AgTaO3 (P4/mbm), (100) surface, 11.0 Å film by r2SCAN → computed energy band gap 2.67 eV
Ta5Cu (C2/m), (110) surface, 6.4 Å film by r2SCAN → E<sub>surf</sub> 2.81 J/m²
wurtzite indium nitride (P6<sub>3</sub>mc), manganese-on-indium substitution (Mn<sub>In</sub>), 4.17% Mn-doped by HSEsol (remark: doubtful) → computed max. energy gap near E<sub>F</sub> 0.488 eV; vs observed: undoped InN (P63mc): band gap = 0.72 eV
Y<sub>2</sub>RhPd (Fm-3m), (110) face, 4.8 Å thick film by PBEsol (remark: doubtful) → electron work function 3.17 eV
Sc<sub>5</sub>As<sub>4</sub>S (Immm) by PBEsol → mean atomic volume 19.3 Å³ per atom
Ba<sub>3</sub>In<sub>2</sub>O<sub>4</sub>S<sub>2</sub> (I4/mmm), (101) face, 8.4 Å thick film by optPBE-vdW → computed energy band gap 0.61 eV
Ti6Al2PN (C2/m) by HSE06 → density of electronic states g(E) within roughly 0.4 eV on either side of the Fermi level 0.469 states/eV per atom, Hill shear modulus 89.35 GPa, modulus of elasticity (Hill average) 221.9 GPa, highest zone-center phonon frequency of the computed cell 604.7 1/cm, Hill-averaged Poisson ratio 0.242, longitudinal acoustic velocity (polycrystalline average) 7.846 km s⁻¹
Ti2MnPt2PdAl2 (P-4m2), neutral Pt vacancy (next to 4 Al, 4 Mn and 4 Ti), 32-atom cell by PBEsol → mean outward NN displacement Δr around the defect -0.091 Å, largest displacement magnitude among host-lattice atoms 0.324 Å
Pt<sub>3</sub>Pd<sub>2</sub>, film, in (110) orientation,, ~8 Å slab cut parallel to the {100} planes of the cubic parent structure by HSE06 → computed energy band gap 0.00 eV
FeCo<sub>2</sub>Ni<sub>2</sub> (I4mm), (110) face, 5.2 Å thick film by HSE06 (remark: doubtful: it includes the strain energy of another functional's geometry) → E<sub>surf</sub> 1.66 J/m²
Ti<sub>6</sub>Co<sub>2</sub>NiPd<sub>3</sub> (Cmmm) by WC (remark: doubtful: it includes the strain energy of another functional's geometry) → alloy formation enthalpy from the P4/mmm parent compounds Ti<sub>2</sub>CoPd and Ti<sub>2</sub>NiPd 1.103 meV/atom
AgCuIn<sub>2</sub>Te<sub>2</sub>S<sub>2</sub> (Fmm2) by r2SCAN → alloy formation enthalpy from the I-42m parent compounds AgCuIn<sub>2</sub>S<sub>4</sub> and AgCuIn<sub>2</sub>Te<sub>4</sub> 41.84 meV/atom